Simulation summary

Within SevenNet-0 (machine-learned potential), HfZr2Ti3N6 [No. 156] (-0.5% biaxial strain in the (11-20) plane) is found to have a cell volume per atom of 10.8 Å3/atom.
Within GGA-PBE, GaAlAs2 [F-43m] (remark: doubtful: it includes the strain energy of another functional's geometry) is found to have an energy relative to the ordered R3m structure of -0.018 meV per atom.
wurtzite aluminum nitride (-1.5% biaxial strain in the (0001) plane) was studied in LAK, where its cell volume per atom equals 10.2 Å3/atom. In experiments on unstrained AlN (P63mc), the volume is 10.43 Å³/atom (diffraction).
Within MACE-MPA-0 (machine-learned potential), Co5Cu [No. 164] is found to have a softest optical mode frequency at q = 0 (negative if unstable) of 69.20 cm⁻¹.
lonsdaleite (C) [P63/mmc] was studied in AM05, where its theoretical electronic band gap equals 3.08 eV. Experimentally, C (diamond, Fd-3m) has a band gap of 5.45 eV (undoped).
NbMo3Se8 [Pmm2] (-2.25% biaxial strain in the (001) plane, other dimensions held) was studied in GFN1-xTB (tight binding) (remark: doubtful: it relaxed to a cell whose proportions differ from the given one's by over 8%), where its theoretical electronic band gap equals 0.00 eV.
Within GGA-PBE, MgZn4O5 [No. 160] is found to have a hole effective mass (harmonic mean over directions) of 0.555 m_e.
Sn3STe2 [No. 164] (P-3m1 order with 17% unlike pairs) was studied in r²SCAN (remark: doubtful: it includes the strain energy of another functional's geometry), where its total energy minus that of the P-3m1 configuration in which 33% of pairs are unlike equals 0.424 meV per atom.
cubic nickel oxide was studied in PBE+rVV10L (remark: not the ground state), where its net magnetic moment μ equals 0.91 μB per atom.
Al2Cu [No. 164] (+1% biaxial strain in the (0001) plane) was studied in GGA-PBEsol, where its cell volume per atom equals 14.6 Å3/atom. In the lab, unstrained Al2Cu (I4/mcm) shows a volume of 14.96 Å³/atom (diffraction).
Al2AsSb [No. 160] was studied in GGA-PBEsol, where its theoretical minimum direct band gap equals 0.411 eV.
CaZn2 [No. 191] (-2% biaxial strain in the (0001) plane) was studied in MACE-MPA-0 (machine-learned potential), where its cell volume per atom equals 21.7 Å3/atom.